{"formula": "Mg5B6O2", "sg": "R-3m", "case": "spin-orbit: if heavy", "xc": "isotropic Eliashberg theory in r²SCAN", "isotropic Eliashberg T_c [K]": 12.0}
{"formula": "ScHf5N5", "sg": "C2/m", "xc": "isotropic Eliashberg theory in r²SCAN", "isotropic Eliashberg T_c [K]": 2.0}
{"formula": "Y₆Al₂CH", "sg": "Fm3̄m", "case": "spin-orbit: if heavy", "xc": "isotropic Eliashberg theory in r²SCAN", "isotropic Eliashberg T_c [K]": 0.0}
{"formula": "Ti2MoC2N", "sg": "P63/mmc", "xc": "isotropic Eliashberg theory in PBEsol", "isotropic Eliashberg T_c [K]": 13.7}
{"formula": "ZnNdSi", "sg": "P6̄m2", "xc": "isotropic Eliashberg theory in r²SCAN", "isotropic Eliashberg T_c [K]": 0.7}
{"formula": "Mg₃B₂", "sg": "R3̄m", "case": "spin-orbit: if heavy", "xc": "isotropic Eliashberg theory in r²SCAN", "isotropic Eliashberg T_c [K]": 0.0}
{"formula": "Sc2ZrTiN4", "sg": "R-3m", "xc": "isotropic Eliashberg theory in r²SCAN", "isotropic Eliashberg T_c [K]": 3.1}
{"formula": "BaMgZn4", "sg": "P6/mmm", "case": "spin-orbit: if heavy", "xc": "isotropic Eliashberg theory in r²SCAN", "isotropic Eliashberg T_c [K]": 0.4}
{"formula": "Ti₆SiN₄", "sg": "Cmcm", "xc": "isotropic Eliashberg theory in r²SCAN", "isotropic Eliashberg T_c [K]": 3.9}
{"formula": "Ba4PbBi5", "sg": "C2/m", "case": "spin-orbit: if heavy", "xc": "Eliashberg theory (on r²SCAN's linear response, with PBEsol's spin-orbit correction)", "isotropic Eliashberg T_c [K]": 4.5, "r2SCAN superconducting critical temperature from the anisotropic Eliashberg equations with any spin–orbit coupling (SOC) correction applied [K]": 4.9, "electron-phonon coupling parameter λ_el-ph": 1.26, "logarithmic moment ω_log of the Eliashberg spectral function at the r2SCAN level, after any spin-orbit correction [meV]": 4.4, "r2SCAN electronic specific heat coefficient γ, including any spin-orbit correction [mJ/(mol K²)]": 28.94, "intrinsic London penetration depth from r²SCAN, with any correction for spin-orbit coupling [nm]": 111}
{"formula": "Ti4N3Cl2", "sg": "P-3m1", "case": "spin-orbit: if heavy", "xc": "isotropic Eliashberg theory in r²SCAN", "isotropic Eliashberg T_c [K]": 4.6}
{"formula": "HfNb5Mo6", "sg": "P4/mmm", "xc": "isotropic Eliashberg theory in r²SCAN", "isotropic Eliashberg T_c [K]": 3.9}
{"formula": "ScGe2", "sg": "Cmcm", "case": "spin-orbit: if heavy", "xc": "isotropic Eliashberg theory in r²SCAN", "isotropic Eliashberg T_c [K]": 1.3, "experiment": "superconducting temperature 1.3 K"}
{"formula": "Mg3B4", "sg": "R-3m", "case": "spin-orbit: if heavy", "xc": "isotropic Eliashberg theory in r²SCAN", "isotropic Eliashberg T_c [K]": 3.8}
{"formula": "WTa₉", "sg": "Cmmm", "case": "spin-orbit: if heavy", "xc": "Eliashberg theory (on r²SCAN's linear response, with PBEsol's spin-orbit correction)", "isotropic Eliashberg T_c [K]": 7.2, "r2SCAN superconducting critical temperature from the anisotropic Eliashberg equations with any spin–orbit coupling (SOC) correction applied [K]": 7.4, "electron-phonon coupling parameter λ_el-ph": 0.92, "logarithmic moment ω_log of the Eliashberg spectral function at the r2SCAN level, after any spin-orbit correction [meV]": 12.4, "r2SCAN electronic specific heat coefficient γ, including any spin-orbit correction [mJ/(mol K²)]": 52.59, "intrinsic London penetration depth from r²SCAN, with any correction for spin-orbit coupling [nm]": 38}
{"formula": "DyS", "sg": "Fm-3m", "xc": "isotropic Eliashberg theory in r²SCAN", "isotropic Eliashberg T_c [K]": 3.4}
{"formula": "Y2NbRu2", "sg": "Fdd2", "xc": "isotropic Eliashberg theory in r²SCAN", "isotropic Eliashberg T_c [K]": 5.9}
{"formula": "Zr₂ScN₂S₂", "sg": "R3̄m", "case": "spin-orbit: if heavy", "xc": "isotropic Eliashberg theory in r²SCAN", "isotropic Eliashberg T_c [K]": 0.0}
{"formula": "YTbSe₂", "sg": "R3̄m", "xc": "isotropic Eliashberg theory in r²SCAN", "isotropic Eliashberg T_c [K]": 5.3}
{"formula": "Ti₈N₇", "sg": "Fmmm", "xc": "isotropic Eliashberg theory in PBEsol", "isotropic Eliashberg T_c [K]": 2.1}
{"formula": "Li2Nb5Pd", "sg": "P4/nmm", "xc": "isotropic Eliashberg theory in PBEsol", "isotropic Eliashberg T_c [K]": 7.4}
{"formula": "MoB₂ (molybdenum diboride)", "sg": "R3̄m", "case": "spin-orbit: if heavy", "xc": "isotropic Eliashberg theory in r²SCAN", "isotropic Eliashberg T_c [K]": 6.2}
{"formula": "Tc₇MoZr₃Y", "sg": "P3m1", "case": "spin-orbit: if heavy", "xc": "isotropic Eliashberg theory in r²SCAN", "isotropic Eliashberg T_c [K]": 14.0}
{"formula": "AlSc₃O", "sg": "Pm3̄m", "case": "spin-orbit: if heavy", "xc": "isotropic Eliashberg theory in r²SCAN", "isotropic Eliashberg T_c [K]": 0.5}